Simulation summary

According to HSE, Pb3SeTe2 [C2/c, monoclinic] has a calculated band gap of 1.0 eV.
According to HSE, a (001) film of Co2Ag2Cu (about 11 Å thick (on the ordered crystal's own axes), with Ni for the outermost Ag) has a net magnetic moment of 1.0 μB/atom.
At the r²SCAN level, Sn4GeSiC2 [Pm, monoclinic] shows a density of states within about 0.4 eV of the Fermi level of 0.215 states/eV per atom.
At the HSE level, a neutral titanium vacancy (V_Ti) (site 2 of 3) in Ti6TaAlC4 (titanium tantalum aluminum carbide) [P-6m2, hexagonal] (48-atom supercell) shows a density of states within about 0.4 eV of the Fermi level of 0.321 states/eV per atom.
According to LDA, the (100) facet of HfCo2B2 (hafnium cobalt boride) [I4/mmm, tetragonal] (film thickness 3.4 Å) (remark: doubtful: it includes the strain energy of another functional's geometry) has a surface energy of 3.6 J/m2.
According to LDA, the (10-10) facet of Co-Pd compound Co5Pd [P-3m1, trigonal] (film thickness 4.4 Å) (remark: doubtful: it includes the strain energy of another functional's geometry) has a surface energy of 2.9 J/m2.
At the HSE level, the (10-11) surface of BaSi2 [P6/mmm] (11.6 Å film) (remark: doubtful: it includes the strain energy of another functional's geometry) shows a surface energy of 0.3 J/m2.
At the GGA-PBEsol level, the Nb-Rh-Pt compound Nb4RhPt3 [P4/mmm, tetragonal] shows an elastic constant C33 of 443.9 GPa, an elastic constant C44 of 155.4 GPa, a Poisson's ratio (Hill average) of 0.297, a longitudinal speed of sound in a polycrystal of 5.422 km/s, a transverse speed of sound in a polycrystal of 2.914 km/s and an elastic Debye temperature of 386.7 K.
At the v2-sregTM level, a neutral W vacancy (next to 6 C) in TaWCN [P-6m2] (32-atom cell) shows a density of states within about 0.4 eV of the Fermi level of 0.233 states/eV per atom.
According to HSE, a neutral arsenic vacancy (V_As) in LaRhNiSnAs [P4/nmm, tetragonal] (30 atoms per supercell, pure elements as reference) (remark: doubtful: it includes the strain energy of another functional's geometry) has a formation energy of 4.1 eV.
At the r2SCAN-L level, a neutral tellurium vacancy (V_Te) (site 3 of 4) in Pt5PdTe12 (platinum palladium telluride) [C2/m, monoclinic] (36 atoms per supercell, pure elements as reference) (remark: doubtful: it includes the strain energy of another functional's geometry) shows a formation energy of 1.5 eV.
According to HSE, Mg2C3 (magnesium carbide) [C2/m, monoclinic] has a lattice constant a of 4.782 Å, a lattice constant b of 4.665 Å, a lattice constant c of 5.010 Å, a density of 2.598 g/cm³, a mean distance to the nearest neighbour of 1.684 Å and a β of the conventional cell of 104.5 °. In experiments on Mg2C3 (C2/m), a = 4.831, b = 4.7 Å (synchrotron powder X-ray diffraction, on the paper's own axes) and the density is 2.58 g/cm³ (β, monoclinic).
At the r²SCAN level, the (101) facet of Sc8InS4 (scandium indium sulfide) [I4/m, tetragonal] (film thickness 10.3 Å) shows a mean distance to the nearest neighbour of 2.532 Å, a distance between the film's outermost nuclei of 9.565 Å and a shortest distance between two atoms of 2.457 Å.
According to HSE, phosphorus on the carbon site (P_C) (next to 1 Al) in Y5Al3C4 (yttrium aluminum carbide) [P4/mbm, tetragonal] (site fraction 1/16) has a substitution energy of -0.9 eV.
According to GGA-PBEsol, the (11-20) facet of V2CoNi2Si4 (vanadium cobalt nickel silicide) [P3m1, trigonal] (film thickness 5.6 Å) has a surface energy of 1.9 J/m2.
According to rSCAN, AsSeCl [P3m1, trigonal] has a mean electron effective mass of 0.30 m_e.
At the HSE level, molybdenum on the gold site (Mo_Au) in L12-ordered Au3Cu (site fraction 1/24) shows a density of states within about 0.4 eV of the Fermi level of 0.241 states/eV per atom, a spin polarisation near the Fermi level of -10.16 %, a net spin moment of the cell of 3.582 μB and a largest spin moment on one atom of 2.759 μB.
According to GAM, lithium on the copper site (Li_Cu) (site 1 of 2) in Sr2Cu3O5 (strontium copper oxide) [Cmmm, orthorhombic] (site fraction 1/12) has a density of states within about 0.4 eV of the Fermi level of 0.262 states/eV per atom.
According to GGA-PBEsol, a neutral Al vacancy (site 5 of 6) in Al3As2Sb [P1] (24-atom cell) has a mean outward shift of the defect site's first shell of neighbours of -0.120 Å and a largest shift of a host atom of 0.241 Å.
According to GGA-PBEsol, the (010) facet of Si [P2_1/m, monoclinic] (H-capped slab of thickness 9.6 Å) has a calculated smallest direct gap of 1.665 eV. Measurements on bulk Si (Fd-3m) find a smallest direct gap of 3.4 eV (300 K).
At the r²SCAN level, the (010) facet of MgSnZn2O4 (magnesium tin zinc oxide) [Cm, monoclinic] (film thickness 8.4 Å) shows a mean distance to the nearest neighbour of 1.953 Å, a distance between the film's outermost nuclei of 8.007 Å and a shortest distance between two atoms of 1.860 Å.
According to DD-r2SCANH, anti-bixbyite Mg3N2 has a calculated widest gap near the Fermi level of 3.540 eV and a calculated gap between filled and empty levels of 3.540 eV. When it is measured, the band gap is 2.8 eV (anti-bixbyite).
At the GGA-PBEsol level, LaPtPdIn [R3m] shows a bulk modulus of 91 GPa.
At the r2SCAN+rVV10 level, AuCu2NiSn2 [C2/m] shows a density of states within about 0.4 eV of the Fermi level of 0.332 states/eV per atom.
At the r²SCAN level, the (0001) facet of hexagonal K3Bi [P6_3/mmc, hexagonal] (film thickness 21.7 Å) shows a surface energy of 0.2 J/m2.
According to r²SCAN, CdZn3S3Se [Pma2] has a lattice constant a of 7.904 Å, a lattice constant b of 7.881 Å and a lattice constant c of 5.572 Å.
According to HISS, a neutral lanthanum vacancy (V_La) in BaLaAl2Ge2 (barium lanthanum aluminum germanide) [P-3m1, trigonal] (54-atom supercell) has a density of states within about 0.4 eV of the Fermi level of 0.370 states/eV per atom.
At the HSE12s level, zinc on the platinum site (Zn_Pt) (5-fold site) in CaPt2GaSi (calcium platinum gallium silicide) [Cmme, orthorhombic] (site fraction 1/12) (remark: doubtful: the cells may differ in a second way, such as a distortion that only some of them made, so their differences needn't come from the stated change) shows a density of states within about 0.4 eV of the Fermi level of 0.345 states/eV per atom.
According to r²SCAN, SrIr2B2 (strontium iridium boride) [Fddd, orthorhombic] has a lattice constant a of 6.064 Å, a lattice constant b of 9.417 Å and a lattice constant c of 10.71 Å. Experiment gives it a = 10.723 Å (on the paper's own axes).
According to r²SCAN, a 2D sheet of NpSeO5 has an ionization energy of 6.8 eV.
According to HSE, LiPF6 [Fm-3m] has a formation energy of -2.9 eV/atom. When LiPF6 (R-3) is measured, the formation enthalpy is -2296 kJ/mol (298.15 K).
At the r²SCAN level, the Nb-Co-Al compound Nb2Co2Al [C2/m, monoclinic] shows a calculated band gap of 0.0 eV.